Simulation summary

[DFT-r2SCAN] LaCeOs4 (R-3m): formation energy = -0.1 eV/atom
[DFT-r2SCAN] Rb3GdCu2S4 (R-3m): formation energy = -1.3 eV/atom
[DFT-HSE06] GaP (I-43d): formation energy = -0.3 eV/atom; vs measured: GaP (F-43m): formation enthalpy = -103.8 kJ/mol (from red phosphorus)
[DFT-r2SCAN] Sr2AsF (Pmmn): formation energy = -2.3 eV/atom
[DFT-PBE] EuLu3Al4 (I4/mmm): formation energy = -0.3 eV/atom
[r²SCAN+rVV10] Sb (Pm-3m): formation energy = 0.0 eV/atom; vs measured: Sb (amorphous, IV, explosive): formation enthalpy = 2.54 kcal/mol (298 K, relative to crystalline Sb III)
[DFT-HSE06] AuF2 (C2/m): formation energy = -0.8 eV/atom
[r²SCAN+U] Cs2KMnO4 (Cmc21): formation energy = -1.8 eV/atom
[DFT-r2SCAN] FeNiP (I-4m2): formation energy = -0.4 eV/atom
[r²SCAN+rVV10] NiGeTe (R-3m): formation energy = -0.2 eV/atom
[DFT-r2SCAN] Na2SiSe3 (C2/m): formation energy = -0.8 eV/atom
[optB86b-vdW] TaI4Br (C2/m): formation energy = -0.5 eV/atom
[DFT-r2SCAN] BaCaFe2O5 (P4/m): formation energy = -2.2 eV/atom
[r²SCAN+rVV10] Mn4As2Te (R-3m): formation energy = -0.4 eV/atom
[DFT-PBE] CuSiNS (Pca21): formation energy = -0.6 eV/atom
[DFT-r2SCAN] Li2AgB2 (P-3m1): formation energy = -0.1 eV/atom
[r²SCAN+U] V2O3 (C2/m): formation energy = -2.3 eV/atom; vs measured: V2O3 (R-3c): formation enthalpy = -1228 kJ/mol, or -2.545 eV/atom (298 K)
[DFT-HSE06] NaLi5(CO3)3 (C2): formation energy = -1.9 eV/atom
[DFT-r2SCAN] ZnCr5S8 (I-4m2): formation energy = -1.0 eV/atom
[DFT-r2SCAN] Sr2BeMnN4 (Cmc21): formation energy = -0.9 eV/atom
[DFT-r2SCAN] Ba3Sc4O9 (R-3m): formation energy = -3.5 eV/atom
[DFT-r2SCAN] LiPrPtSn (P63mc): formation energy = -0.9 eV/atom
[r²SCAN+U] La2CoTiO6 (C2/m): formation energy = -3.2 eV/atom
[DFT-r2SCAN] ScVH4 (P63/mmc): formation energy = -0.4 eV/atom
[DFT-PBE] Pt3Ge (P4/mbm): formation energy = -0.3 eV/atom
[DFT-r2SCAN] Y2Fe3Ir (R-3m): formation energy = -0.3 eV/atom
[PBE0] NaClO4 (F-43m): formation energy = -0.4 eV/atom; vs measured: NaClO4 (Cmcm): formation enthalpy = -382.8 kJ/mol (powder, 298.15 K, solution calorimetry)
[r²SCAN+rVV10] PrPd8B (Cmmm): formation energy = -0.4 eV/atom
[DFT-r2SCAN] Ca3TlAs (Cmmm): formation energy = -0.8 eV/atom
[DFT-r2SCAN] RbLaF4 (Pnma): formation energy = -4.0 eV/atom
[r²SCAN+D4] C2H4N3S2Br (P-1): formation energy = -0.2 eV/atom
[r²SCAN+rVV10] Cs2Cu2ZrSe4 (C222): formation energy = -1.2 eV/atom